Simulation summary

DFT (PBEsol) predicts that lanthanum nickel carbide (LaNiC2) (Amm2) has a formation energy of -0.29 eV/atom.
r2SCAN+rVV10 gives pyrite-type silicon diarsenide (Pa-3) a formation energy of 0.00 eV/atom. Measurements on SiAs2 (Pbam) find a formation enthalpy of -11.1 kJ/mol (298 K, direct synthesis drop calorimetry).
r2SCAN, corrected for spin-orbit coupling gives chalcopyrite zinc tin arsenide (I-42d) a formation energy of -0.26 eV/atom. Experimentally, ZnSnAs2 (I-42d) has a formation enthalpy of -58.6 kJ/mol.
optB86b-vdW predicts that Heusler Ru2TiSn (Fm-3m) has a formation energy of -0.57 eV/atom.
DFT (PBE) gives Heusler Ni2NbGa (Fm-3m) a formation energy of -0.35 eV/atom.
hybrid DFT (HSE06) predicts that CsBi3Se5 (Pnma) has a formation energy of -0.62 eV/atom.
optB88-vdW predicts that c-zirconium(IV) nitride has a formation energy of -1.75 eV/atom.
revPBE predicts that corundum-type vanadium sesquioxide (R-3c) has a formation energy of -2.12 eV/atom. Experiment gives it a formation enthalpy of -1229 kJ/mol (corundum).
HSEsol predicts that L12 PdCu3 has a formation energy of -0.14 eV/atom.
rev-vdW-DF2 gives KSb5S8 (Pc) a formation energy of -0.45 eV/atom.
DFT (PBEsol) gives celestine (SrSO4) (Pnma) a formation energy of -2.33 eV/atom. Experiment gives SrSO4 (Pnma) a formation enthalpy of -1459 kJ/mol, or -2.52 eV/atom.
hybrid DFT (HSE06) gives Li2MoO3(TeO3) (P21/c) a formation energy of -1.79 eV/atom.